ordered Ba0.5Sr0.5F (R-3m) by DFT-r2SCAN => lattice parameter along the a axis 4.449 Å, c-axis length 19.88 Å, crystal density 3.844 g/cm³, mean nearest-neighbour distance 2.503 Å, minimum interatomic distance 2.432 Å
MoSeTe (Imm2) by r2SCAN+rVV10 => lattice parameter along the a axis 3.422 Å, cell length b 27.59 Å, c-axis length 5.908 Å, crystal density 7.205 g/cm³, mean nearest-neighbour distance 2.591 Å, mean layer spacing 6.897 Å
SnS2, sheet by DFT-r2SCAN => lattice parameter along the a axis 3.669 Å, vertical height h between the lowest and highest atoms 2.925 Å
D019 Fe3Ga by DFT-PBEsol => lattice parameter along the a axis 5.093 Å, c-axis length 4.109 Å
MnCu2O5 (C2/m) by DFT-r2SCAN => lattice parameter along the a axis 9.246 Å, cell length b 6.447 Å, c-axis length 8.157 Å
neodymium tritelluride (Cmcm) by rVV10 => lattice parameter along the a axis 4.440 Å, cell length b 26.40 Å, c-axis length 4.431 Å, crystal density 6.740 g/cm³, mean nearest-neighbour distance 3.197 Å, mean layer spacing 13.20 Å [observed: a = 4.347, b = 25.851, c = 4.363 Å (diffraction, on the paper's own axes)]
RbAu2PSe4 (I222), tin-for-phosphorus substitution, on 1 of 4 sublattice sites by DFT-r2SCAN => lattice parameter along the a axis 6.601 Å, cell length b 8.059 Å, c-axis length 8.917 Å, average distance from the dopant site to its 4 nearest neighbors 2.550 Å, ΔV/V (per-atom volumes) -0.142 %
nickel orthovanadate (Cmce), bismuth-for-nickel substitution (site 1 of 2), on 1 of 6 sublattice sites by DFT-r2SCAN => lattice parameter along the a axis 6.117 Å, cell length b 11.41 Å, c-axis length 8.411 Å, average distance from the dopant site to its 6 nearest neighbors 2.278 Å, ΔV/V (per-atom volumes) 7.152 %
Zn4SSeTe2 (I-4) by DFT-r2SCAN => lattice parameter along the a axis 5.819 Å, c-axis length 11.62 Å
Ti2Ir9Ni (P4/mmm) by DFT-r2SCAN => lattice parameter along the a axis 3.823 Å, c-axis length 11.50 Å
TiNbCo4Al2 (P-4m2) by DFT-r2SCAN => lattice parameter along the a axis 3.541 Å, c-axis length 8.033 Å
tin monoarsenide (P6_3/mmc) by DFT-r2SCAN => lattice parameter along the a axis 3.993 Å, c-axis length 7.014 Å, crystal density 6.638 g/cm³, mean nearest-neighbour distance 2.897 Å, minimum interatomic distance 2.897 Å
LaSc2BiO6 (Pmm2), antimony-for-bismuth substitution, on 1 of 4 sublattice sites by DFT-r2SCAN => lattice parameter along the a axis 3.813 Å, cell length b 7.807 Å, c-axis length 5.028 Å, average distance from the dopant site to its 4 nearest neighbors 2.088 Å, ΔV/V (per-atom volumes) 0.123 %
zinc telluride (P4_2/mnm) by DFT-HSE06 => lattice parameter along the a axis 7.489 Å, c-axis length 4.362 Å, crystal density 5.240 g/cm³, mean nearest-neighbour distance 2.640 Å, minimum interatomic distance 2.640 Å [observed: ZnTe (zincblende, F-43m): density = 5.72 g/cm³ (300 K)]
tilasite (CaMgAsO4F), tin-for-arsenic substitution, on 1 of 4 sublattice sites by DFT-HSE06 => lattice parameter along the a axis 6.848 Å, cell length b 9.074 Å, c-axis length 7.245 Å, average distance from the dopant site to its 4 nearest neighbors 1.935 Å, ΔV/V (per-atom volumes) 3.161 %
NbWTi2O8 (Pmmm), hafnium-for-titanium substitution (site 1 of 2), on 1 of 6 sublattice sites by DFT-r2SCAN => lattice parameter along the a axis 2.945 Å, cell length b 6.659 Å, c-axis length 6.848 Å, average distance from the dopant site to its 6 nearest neighbors 2.073 Å, ΔV/V (per-atom volumes) 1.681 %
caesium silver bismuth bromide double perovskite, antimony-for-bismuth substitution, on 1 of 4 sublattice sites by DFT-r2SCAN => lattice parameter along the a axis 11.31 Å, average distance from the dopant site to its 6 nearest neighbors 2.807 Å, ΔV/V (per-atom volumes) -0.669 %
Cd2OSe (Cmc2_1) by DFT-r2SCAN => lattice parameter along the a axis 3.767 Å, cell length b 13.79 Å, c-axis length 6.261 Å, crystal density 6.529 g/cm³, mean nearest-neighbour distance 2.311 Å, minimum interatomic distance 2.150 Å
C-type lutetium disilicate, rhenium-for-silicon substitution, on 1 of 6 sublattice sites by DFT-HSE06 => lattice parameter along the a axis 6.724 Å, cell length b 8.953 Å, c-axis length 4.831 Å, average distance from the dopant site to its 4 nearest neighbors 1.893 Å, ΔV/V (per-atom volumes) 2.501 %
TeOSe (P2_1/m) by r2SCAN+D3(BJ) => lattice parameter along the a axis 4.282 Å, cell length b 3.699 Å, c-axis length 7.888 Å
stannite Cu2HgSnTe4, lead-for-copper substitution, x_Pb = 25% by DFT-r2SCAN => lattice parameter along the a axis 6.485 Å, c-axis length 12.64 Å, average distance from the dopant site to its 4 nearest neighbors 3.099 Å, ΔV/V (per-atom volumes) 9.744 %
Nb10Si7 (P-31m), Zn substituting for Si (6-fold site), 1 in 14 by DFT-r2SCAN => lattice parameter along the a axis 7.672 Å, c-axis length 5.338 Å, average distance from the dopant site to its 6 nearest neighbors 2.512 Å, ΔV/V (per-atom volumes) 0.191 %
FePtPd2Ni4 (Pmmm), gold-for-nickel substitution (next to 4 Ni, 4 Pd and 4 Pt), on 1 of 16 sublattice sites by DFT-PBEsol => lattice parameter along the a axis 3.614 Å, cell length b 3.722 Å, c-axis length 7.426 Å, average distance from the dopant site to its 12 nearest neighbors 2.699 Å, ΔV/V (per-atom volumes) 1.824 %
SrAuO2 (C2/m), phosphorus-for-oxygen substitution (4-fold site), on 1 of 12 sublattice sites by DFT-HSE06 => lattice parameter along the a axis 7.171 Å, cell length b 10.07 Å, c-axis length 3.658 Å, average distance from the dopant site to its 2 nearest neighbors 2.248 Å, ΔV/V (per-atom volumes) 4.155 %